Crystal, Space group, System, Method, Remark, Mean atomic volume [Å3/atom], experiment
Cd3STe2, Imm2, -3% biaxial strain in the (001) plane, PBEsol+D4+SOC, -, 29.4, -
Sc4AlN5, I4/m, -, r2SCAN, -, 10.9, -
calcium cadmium arsenide (CaCd2As2), I4/mmm, -, r2SCAN, -, 24.0, CaCd2As2 (P-3m1): volume = 23.99 Å³/atom (diffraction)
Au2BaGeTe4, I222, -, PBEsol, doubtful: it relaxed to a cell whose proportions differ from the given one's by over 8%, 31.4, -
Ag2O4SiZn, I-4, -, HSEsol, -, 12.6, Ag2O4SiZn (Pc): volume = 12.98 Å³/atom (diffraction)
BrHTeZr, R3m, -, MACE-MPA-0+D3(BJ) (machine-learned potential), -, 20.7, -
Mn2B (dimanganese boride), I4/mcm, external pressure of 8 GPa, LDA, -, 8.2, Mn2B (I4/mcm) at ambient pressure: volume = 9.29 Å³/atom (diffraction)
AlTlBi2, I-42d, -, HSE06, -, 36.1, -
CsRbK2I4, P2/m, at 2 GPa, LDA, -, 39.7, -
PbSeSn3Te3, Amm2, -, r2SCAN, -, 32.1, -
TiAg, Pm-3m, -, optB86b-vdW, -, 17.2, TiAg (P4/mmm): volume = 17.17 Å³/atom (diffraction)
barium zinc oxide (Ba2ZnO3), Immm, -, HSE06, -, 17.0, Ba2ZnO3 (C2/c): volume = 17.36 Å³/atom (diffraction)
Ca3S2Se, Immm, -, r2SCAN, -, 24.2, -
rock-salt gallium(II) telluride, Fm-3m, -, PBEsol, -, 24.4, GaTe (C2/m): volume = 29.94 Å³/atom (diffraction)
calcium cadmium aluminum oxide (CaCdAl8O14), C2, under uniaxial strain of +0.75% in the [010] direction, PET-OMat-S (machine-learned potential), -, 12.7, -
francium scandium selenide (FrScSe2), R-3m, -, PBEsol, -, 28.8, -